{"compound": "CuSn4", "space_group": "Ccce", "system": "(110) surface, 11.1 Å film", "method": "rev-vdW-DF2", "calculated band gap [eV]": 0.00}
{"compound": "rutile GeO2", "space_group": "P42/mnm", "system": "(100) face, film 8.8 angstroms in thickness", "method": "HSE06@PBE", "calculated band gap [eV]": 3.87, "lab value": "bulk GeO2 (rutile, P42/mnm): band gap = 4.68 eV"}
{"compound": "NbO8TaY2", "space_group": "P1", "method": "PBE0@PBE", "calculated band gap [eV]": 5.54}
{"compound": "2H-Te2W", "system": "freestanding sheet, 2 layers thick", "method": "DFT-PBEsol", "calculated band gap [eV]": 0.97, "lab value": "Te2W (1T' monolayer, Pmn21): band gap = 0.06 eV (monolayer, film, ARPES)"}